La5N4As (space group C2/m) was studied in PBE+D3, where its average volume per atom equals 20.8 A^3/atom.
Within Tersoff (force field), Ge2Si (space group I-4m2, #119) is found to have an average volume per atom of 21.7 A^3/atom.
ordered GaTe0.75Se0.25 (space group P-3m1, #164) (P-3m1-ordered, unlike-pair fraction 0%) was studied in PET-MAD-S 1.6+D3(BJ) (machine-learned potential), where its average volume per atom equals 28.8 A^3/atom.
Within revPBE, NaBr (space group P63/mmc) (started as wurtzite) is found to have an average volume per atom of 35.4 A^3/atom. Experiment gives NaBr (Fm-3m) a volume of 26.64 Å³/atom (diffraction).
ordered In0.75Ga0.25P (space group P-4m2, #115) ((001)-plane biaxial strain: +1.6%) was studied in MACE-MPA-0+D3(BJ) (machine-learned potential), where its average volume per atom equals 24.8 A^3/atom.
Within DFT (PBEsol), RuNiAl2 (space group Cmmm, #65) is found to have an average volume per atom of 12.5 A^3/atom.
Within SevenNet-0 (machine-learned potential), alpha-cristobalite SiO2 (space group P41212) (-1% uniaxial strain along [001]) is found to have an average volume per atom of 15.2 A^3/atom. Experimentally, unstrained SiO2 (P41212) has a volume of 14.40 Å³/atom (338 K, diffraction).
antifluorite Na2S (space group Fm-3m) (+1.6% biaxial strain in the (001) plane) was studied in DFT-LDA, where its average volume per atom equals 22.2 A^3/atom. Measurements on unstrained Na2S (Fm-3m) find a volume of 23.39 Å³/atom (diffraction).
Within DFT (PBEsol), niobium metal (space group Im-3m, #229) is found to have an average volume per atom of 17.5 A^3/atom. Experimentally, it has a volume of 17.98 Å³/atom (diffraction).
YPaO4 (space group I41/amd, #141) ((001)-plane biaxial strain: +4.5%) was studied in MACE-MPA-0+D3(BJ) (machine-learned potential), where its average volume per atom equals 13.8 A^3/atom.
Within DFT (PBEsol), CoNiSi (space group Amm2, #38) is found to have an average volume per atom of 10.9 A^3/atom.
Within r2SCAN meta-GGA, CuZnO2 (space group P-4m2, #115) is found to have an average volume per atom of 11.5 A^3/atom.
ordered Zr0.5Ti0.5Si (space group Pmmm, #47) was studied in PET-OMat-S (machine-learned potential), where its average volume per atom equals 16.5 A^3/atom.
Sr3HfZrO7 (space group I4mm) was studied in CHGNet 0.3.0 (machine-learned potential), where its average volume per atom equals 15.2 A^3/atom.
Within DFT (PBEsol), VTi2ZrN4 (space group P2/m) (+1% biaxial strain in the (010) plane) is found to have an average volume per atom of 9.9 A^3/atom.
Bi2Sb2SeTe5 (space group Cm, #8) was studied in DFT-LDA, where its average volume per atom equals 31.3 A^3/atom.